Simulation summary

We ran rVV10 on TiSn4S4Se6 (space group P3m1) (at 4 GPa) and found that its lowest optical phonon frequency at Γ (imaginary shown as negative) is 19.11 cm-1.
We ran r²SCAN-L on InAu2Ca (space group Fm-3m) and found that its E_f is -0.61 eV per atom.
We ran DFT-PBEsol on B2NP (space group P-4m2) (+1.5% biaxial strain in the (110) plane) and found that its theoretical lowest direct bandgap is 1.029 eV.
We ran HSE06+D3 on GaBrI2 (space group C2/m) (at 3 GPa) and found that its lowest optical phonon frequency at Γ (imaginary shown as negative) is 27.31 cm-1.
We ran DFT-PBEsol on CuRh (space group P4mm) and found that its E_f is 0.08 eV per atom.
We ran PET-OMat-S+D3(BJ) (machine-learned potential) on SiP (space group P-3m1) (-0.5% biaxial strain in the (0001) plane) and found that its V/N is 19.2 Å3/atom. Experimentally, unstrained SiP (Cmc21) has a volume of 20.64 Å³/atom (293 K, diffraction).
When MoK2O2S2 (space group C2/c) is calculated with hybrid DFT (HSE06), the unit-cell parameter a is 11.57 Å, the b-axis length is 7.077 Å, the length of lattice vector c is 10.09 Å, the mass density is 2.620 g/cm^3, the mean distance to the closest neighbouring atom is 2.171 Å and the β (conventional cell) is 124.0 deg.
We ran HSE06+D3(BJ) on BiSI (space group C2/m) (remark: without LO-TO splitting) and found that its ω_max(Γ) is 294 cm-1. When BiSI (Pnma) is measured, the highest zone-centre phonon is 284 cm⁻¹ (film, Raman).